Simulation summary

Calculations on Mg2SiO4 (space group #227) with LAK (remark: doubtful) yield a directionally averaged hole effective mass (harmonic mean) of 2.758 m0.
With GGA-PBEsol, we obtain for titanium molybdenum nitride (TiMoN) (space group #156) a ρ_calc of 7.312 g/cm3, a mean NN distance of 2.065 angstrom, a lattice parameter a of 2.992 angstrom, a c lattice constant of 4.622 angstrom and a mean bond length between the N site and its 6 nearest neighbours of 2.073 angstrom.
Calculations on hcp Lu with r2SCAN meta-GGA yield a phonon resistivity ρph perpendicular to c at T = 300 K of 73.53 μΩ-cm, a c-axis ρe-ph at 300 K of 32.03 μΩ-cm, a λ of 0.658 and an electronic MFP λe (T = 300 K) of 2.284 nm. When Lu (P63/mmc) is measured, the resistivity is 76.6 μΩ cm (in the basal plane, 295 K, handbook value), the resistivity is 34.7 μΩ cm (along c, 295 K, handbook value) and the electron–phonon coupling constant is 0.31.
With GGA-PBEsol, we obtain for shandite-type Ni3Sn2S2 (space group R-3m) (+2.4% uniaxial strain along [0001]) a N(E) within ~0.2 eV of EF of 0.550 states/eV per atom, an energy relative to the unstrained structure of 3.949 meV/atom and a tension-positive uniaxial stress of 3.078 GPa.
Calculations on vanadium zirconium carbide (VZrC2) (space group #166) with r2SCAN meta-GGA yield a N(E) within ~0.2 eV of EF of 0.434 states/eV per atom, an average vF of 4.157 10⁵ m/s, a direction-averaged Drude plasma frequency of 4.569 eV, an ab-plane unscreened plasma frequency of 4.268 eV, an intraband plasma frequency ωp (E ∥ c) of 5.118 eV and a ρ × λ (directional average) of 11.24 10⁻¹⁶ Ω m².
Calculations on InBPSb (space group #160) ((0001) plane strained biaxially by -1.5%) with PET-MAD-S 1.6 (machine-learned potential) yield a cell volume per atom of 21.2 Å³ per atom.
With GGA-PBEsol, we obtain for GaBAs2 (space group #115) ((001) plane strained biaxially by -1.2%) a B0 of 104 GPa.
With GGA-PBEsol, we obtain for TiHfSiGe (space group #35) a lowest zone-center optical phonon frequency (negative if imaginary) of 28.06 1/cm.
With GGA-PBEsol, we obtain for rock-salt CaTe (space group #225) a G_Hill of 25.35 GPa, a Hill-averaged Young's modulus of 62.93 GPa, a second-order elastic constant C11 of 93.94 GPa, a second-order elastic constant C12 of 13.85 GPa and a second-order elastic constant C44 of 18.50 GPa.
With GGA-PBEsol, we obtain for marcasite-type OsP2 (space group #58) a ρ_calc of 9.562 g/cm3, a mean NN distance of 2.275 angstrom, a lattice parameter a of 5.099 angstrom, a b-axis length of 5.895 angstrom, a c lattice constant of 2.913 angstrom and a mean bond length between the P site and its 6 nearest neighbours of 2.528 angstrom. In experiments on it, the density is 9.531 g/cm³ (300 K) and a = 5.101, b = 5.902, c = 2.918 Å (diffraction, on the paper's own axes).
With PET-OMAD-S (machine-learned potential), we obtain for W (space group #229) ((001) plane strained biaxially by -2%) a cell volume per atom of 15.4 Å³ per atom. Measurements on unstrained W (Im-3m) find a volume of 15.85 Å³/atom (diffraction).
With r2SCAN meta-GGA, we obtain for L12 ScPt3 a cell volume per atom of 15.7 Å³ per atom. Measurements on it find a volume of 15.45 Å³/atom (diffraction).
With GGA-PBEsol, we obtain for intermetallic Cu2RhPt (space group #139) (remark: without LO-TO splitting) a highest phonon wavenumber at q = 0 (without LO–TO splitting) of 257 1/cm.
With GGA-PBE, we obtain for MAX-phase Ti2GaC (in the unit cell of Ti2AlC) a N(E) within ~0.2 eV of EF of 0.335 states/eV per atom.
Calculations on scandium aluminum nitride (Sc3AlN4) (space group #139) (under biaxial strain of +1% in the (001) plane, other dimensions fixed) with GGA-PBE yield a directionally averaged hole effective mass (harmonic mean) of 0.342 m0.
Calculations on MgZn (space group Pmma) with GGA-PBEsol (remark: doubtful: the cell and its end members may not have kept one structure) yield a mixing energy relative to Zn and Mg in the P63/mmc structure of -71.84 meV/atom.
With GGA-PBEsol, we obtain for intermetallic NbMo2 (space group #139) a lowest zone-center optical phonon frequency (negative if imaginary) of 193.8 1/cm, a phonon resistivity ρph perpendicular to c at T = 300 K of 4.513 μΩ-cm, a c-axis ρe-ph at 300 K of 5.478 μΩ-cm, a λ of 0.284 and an electronic MFP λe (T = 300 K) of 17.87 nm.
With GGA-PBEsol, we obtain for LiMg (space group P4/mmm) (1 + 1 superlattice) a N(E) within ~0.4 eV of EF of 0.409 states/eV per atom, a direction-averaged Drude plasma frequency of 7.020 eV, an ab-plane unscreened plasma frequency of 7.001 eV, an intraband plasma frequency ωp (E ∥ c) of 7.059 eV, a ρ × λ (directional average) of 9.779 10⁻¹⁶ Ω m² and an ab-plane ρ × λ of 9.864 10⁻¹⁶ Ω m².
Calculations on zinc-blende BeSe (space group F-43m) with WC yield a directionally averaged hole effective mass (harmonic mean) of 0.352 m0.
Calculations on CaC2-I with r2SCAN+rVV10 yield a calculated VBM–CBM gap of 1.58 eV.
Calculations on Li8Te3O (space group Pm-3m) with GGA-PBE yield a directionally averaged hole effective mass (harmonic mean) of 0.639 m0 and a maximum zone-centre phonon frequency ω_max of the modelled cell of 478.6 1/cm.
Calculations on GaAlN2 (space group R-3m) (-0.8% uniaxial strain along [0001]) with GGA-PBEsol yield a lattice parameter a of 2.927 angstrom, a c lattice constant of 14.21 angstrom, a ρ_calc of 5.892 g/cm3, a mean NN distance of 2.050 angstrom, a shortest N–neighbor distance in the first coordination shell of 2.036 angstrom and a distance from nitrogen to the furthest atom in its first coordination sphere of 2.092 angstrom.
Calculations on zinc-blende BAs (pressure: 2.5 GPa) with GLLB-SC yield a calculated minimum direct energy gap of 3.875 eV. In the lab, BAs (F-43m) at ambient pressure shows a smallest direct gap of 4.12 eV (298 K, ellipsometry).
With GGA-PBEsol, we obtain for CdZnO2 (space group P-4m2) a cell volume per atom of 13.9 Å³ per atom.